r2SCAN, of the electrons alone run on β-ThNa₂F₆ finished: birefringence = 0.047, refractive index = 1.519
r2SCAN, of the electrons alone, at long wavelengths run on Li6TeO6 (space group R-3) finished: birefringence = 0.003, refractive index = 1.710
HSE06, of the electrons alone, at long wavelengths run on K₂O₂ (dipotassium peroxide) (space group Cmce) finished: birefringence = 0.069, refractive index = 1.520
r2SCAN, of the electrons alone run on KGe₂SbTe₄ (space group R3̄m) finished: birefringence = 2.269, refractive index = 4.794
r2SCAN, of the electrons alone, at long wavelengths run on Hf(CN₂)₂ (hafnium carbodiimide) (space group Pn3̄m) finished: birefringence = 0.000, refractive index = 1.682
r2SCAN, of the electrons alone, at long wavelengths run on β-tellurium(IV) oxide (space group Pbca) finished: birefringence = 0.309, refractive index = 2.176 [experiment: size of the birefringence 0.35 (tellurite, single crystal, at 671 nm), refractive index 2.18 (tellurite, orthorhombic, at 671 nm)]
r2SCAN, of the electrons alone, at long wavelengths run on TlSbS₂ (thallium antimony disulfide) (space group C2/c) finished: birefringence = 0.655, refractive index = 3.030
r2SCAN, of the electrons alone, at long wavelengths run on TaRbOCl₄ (space group C2) finished: birefringence = 0.058, refractive index = 1.836
r2SCAN, of the electrons alone, at long wavelengths run on Y4O5Cl2 (space group R-3m) finished: birefringence = 0.096, refractive index = 1.910
r2SCAN, of the electrons alone, at long wavelengths run on Li3AlSb2 (space group Ibam) finished: birefringence = 0.453, refractive index = 3.110
r2SCAN, of the electrons alone run on HfNI (hafnium nitride iodide) (space group Cmcm) finished: birefringence = 0.536, refractive index = 2.278
HSE06, of the electrons alone, at long wavelengths run on RbScW2O8 (space group P-3m1) finished: birefringence = 0.043, refractive index = 1.644
r2SCAN, of the electrons alone, at long wavelengths run on sodium copper telluride NaCu₃Te₂ (space group C2/m) finished: birefringence = 0.588
HSE06, of the electrons alone, at long wavelengths run on cesium lanthanum actinium oxide Cs₂LaAcO₄ (space group P3̄m1) finished: birefringence = 0.069, refractive index = 1.893
r2SCAN, of the electrons alone, at long wavelengths run on AlF₃ (aluminium trifluoride) (space group I4₁32) finished: birefringence = 0.000, refractive index = 1.274 [experiment: AlF3 (R-3c): refractive index 1.38 (average index)]
r2SCAN, of the electrons alone, at long wavelengths run on rubidium lithium tin telluride RbLiSn₂Te₃ (space group R3m) finished: birefringence = 1.139, refractive index = 3.488
r2SCAN, of the electrons alone, at long wavelengths run on rubidium potassium scandium chloride Rb₂KScCl₆ (space group Fm3̄m) finished: birefringence = 0.000, refractive index = 1.600
r2SCAN, of the electrons alone, at long wavelengths run on Sc2(CN2)3 (space group C2/m) finished: birefringence = 0.792, refractive index = 2.081
r2SCAN, of the electrons alone, at long wavelengths run on BiTeI (space group P3m1) finished: birefringence = 0.767, refractive index = 3.235
r2SCAN, of the electrons alone, at long wavelengths run on KAsF₆ (potassium hexafluoroarsenate(V)) (space group R3̄) finished: birefringence = 0.001, refractive index = 1.384
r2SCAN, of the electrons alone, at long wavelengths run on ZnSb₂O₃Cl₂ (space group R32) finished: birefringence = 0.188, refractive index = 2.052
r2SCAN, of the electrons alone, at long wavelengths run on strontium calcium antimonide SrCa₂Sb₂ (space group P3̄m1) finished: birefringence = 0.094, refractive index = 2.654
HSE06, of the electrons alone, at long wavelengths run on RaCa2F6 (space group Immm) finished: birefringence = 0.004, refractive index = 1.476
r2SCAN, of the electrons alone run on LaRa₂I₂Br₅ (space group P2₁/m) finished: birefringence = 0.084, refractive index = 1.970
r2SCAN, of the electrons alone, at long wavelengths run on IrBr₃ (iridium tribromide) (space group R3̄) finished: birefringence = 0.371, refractive index = 2.358
r2SCAN, of the electrons alone, at long wavelengths run on 3R-molybdenum(IV) selenide finished: birefringence = 1.388, refractive index = 3.605 [experiment: MoSe2 (P63/mmc): refractive index 4.22; MoSe2 (layered, uniaxial, P63/mmc): size of the birefringence 1.44 (at 1550 nm, optically negative, spectroscopic ellipsometry)]
HSE06, of the electrons alone, at long wavelengths run on CsSbO₅H₄ (space group P1̄) finished: birefringence = 0.033, refractive index = 1.584
r2SCAN, of the electrons alone, at long wavelengths run on Ba(N3)Cl (space group P21/m) finished: birefringence = 0.333, refractive index = 1.769
r2SCAN, of the electrons alone, at long wavelengths run on ThNF (space group R-3m) finished: birefringence = 0.268, refractive index = 2.220
r2SCAN, of the electrons alone, at long wavelengths run on sodium beryllium aluminum fluoride Na₂Be₃Al₂F₁₄ (space group P2₁/m) finished: birefringence = 0.011, refractive index = 1.295
r2SCAN, of the electrons alone run on rubidium mercury selenide Rb₂HgSe₂ (space group Pbam) finished: birefringence = 0.405, refractive index = 1.987
r2SCAN, of the electrons alone run on lead tin bromide Pb₂SnBr₆ (space group I4/mmm) finished: birefringence = 0.004, refractive index = 2.317